We ran r2SCAN meta-GGA on VPd2Au in No. 69 and found that its V/N is 15.3 A^3/atom.
We ran DFT-LDA on LuRu2Ga2B in No. 123 and found that its V/N is 14.7 A^3/atom.
When Ti4IrAg in P4/mmm (at 8 GPa) is calculated with r2SCAN meta-GGA, the V/N is 15.5 A^3/atom.
When antimony trioxide (Sb2O3) in No. 43 is calculated with PET-OMAD-S (machine-learned potential), the V/N is 23.1 A^3/atom. Experimentally, Sb2O3 (Fd-3m) has a volume of 17.17 Å³/atom (diffraction).
We ran PET-OMat-S (machine-learned potential) on ordered Sn0.5Ge0.5 in No. 51 and found that its V/N is 30.1 A^3/atom.
When CuPtF6 in No. 148 (uniaxially strained by +2% along [0001]) is calculated with SevenNet-0 (machine-learned potential), the V/N is 13.0 A^3/atom. Experimentally, unstrained CuPtF6 (P-1) has a volume of 12.28 Å³/atom (diffraction).
We ran rigid-ion Morse (force field) on Sr5MgO6 in No. 12 (+3% equibiaxial strain in (100)) and found that its V/N is 16.3 A^3/atom.
We ran PET-OMat-S (machine-learned potential) on MgAu2SnSSe3 in Cm and found that its V/N is 26.8 A^3/atom.
When Ga2BAs2Sb in No. 44 is calculated with WC, the V/N is 21.1 A^3/atom.
We ran DFT (PBEsol) on ordered W0.5Mo1.5Nb in No. 123 and found that its V/N is 16.0 A^3/atom.
We ran r2SCAN meta-GGA on Ni4Au in No. 166 and found that its V/N is 12.3 A^3/atom.
We ran r2SCAN+SOC on Mg2ScAg in No. 216 and found that its V/N is 20.0 A^3/atom.